MACE-MPA-0 (machine-learned potential) gives cubic antiperovskite Sr₃SiO a cell volume per atom of 26 Å³/atom. As measured, Sr3SiO (Pnma) has a volume of 25.54 Å³/atom (diffraction). PBEsol gives Zn₃PbCd₆S₂Te₈ (space group #1) a cell volume per atom of 31 Å³/atom. rMS-RPBEl predicts that SrMg5Sn2O (space group Cm) has a cell volume per atom of 22 Å³/atom. PBEsol gives gold indium tin antimonide (Au₆In₂SnSb) (space group #25) a cell volume per atom of 22 Å³/atom. PBEsol gives intermetallic Co₂InAg₃Cu₄ (space group #38) a cell volume per atom of 14 Å³/atom. r2SCAN predicts that PtAg5 (space group C2/m) (remark: doubtful: two programs disagree under PBEsol) has a cell volume per atom of 17 Å³/atom. PBEsol gives magnesium copper oxide (MgCu₂O₃) (space group #59) (-1% [100] uniaxial strain) a cell volume per atom of 10 Å³/atom. In experiments on unstrained MgCu2O3 (Pmmn), the volume is 9.94 Å³/atom (diffraction). PET-MAD-S 1.6 (machine-learned potential) gives Ba4Zr3TiO12 (space group P4/mmm) (at 4 GPa) a cell volume per atom of 14 Å³/atom. HSE06 gives B2 LaIn a cell volume per atom of 31 Å³/atom. MACE-MPA-0 (machine-learned potential) gives Sc₅Sb₄S (space group #71) a cell volume per atom of 24 Å³/atom. PET-MAD-S 1.6+D3(BJ) (machine-learned potential) predicts that C₂₇H₂₂N₂O (space group #2) (under 2 GPa pressure) has a cell volume per atom of 8 Å³/atom. In experiments on C27H22N2O (P-1) at ambient pressure, the volume is 9.21 Å³/atom (110 K, diffraction). PET-OMat-S (machine-learned potential) gives Ti₂PSb (space group #194) (+1% [112̄0] uniaxial strain) a cell volume per atom of 18 Å³/atom.